GGA-PBE run on Ga3AlP4 (Pmm2) finished: atomic volume = 20.9 Å³/atom
MACE-MPA-0+D3(BJ) (machine-learned potential) run on Sn2S3Se (P3m1) finished: atomic volume = 23.3 Å³/atom
GGA-PBEsol run on α-cristobalite GeO2 (P41212) finished: atomic volume = 14.7 Å³/atom; vs lab value: GeO2 (P42/mnm): volume = 9.22 Å³/atom (diffraction)
GGA-PBEsol run on Mn3Ge (Pm-3m) finished: atomic volume = 11.7 Å³/atom
GGA-PBE run on monoclinic Sc2GaAlO6 (Cm, no. 8), at a pressure of 7.5 GPa finished: atomic volume = 10.8 Å³/atom
rev-vdW-DF2 run on cubic ReTe2 (rhenium ditelluride) (Pa-3, no. 205) finished: atomic volume = 23.3 Å³/atom
PET-OMat-S (machine-learned potential) run on orthorhombic MgFeO2 (Pmmm, no. 47) (remark: doubtful: this method may have relaxed the cell to another structure than the given one) finished: atomic volume = 10.1 Å³/atom
GGA-PBEsol run on Nb3Al3C5 (P63/mmc) finished: atomic volume = 11.1 Å³/atom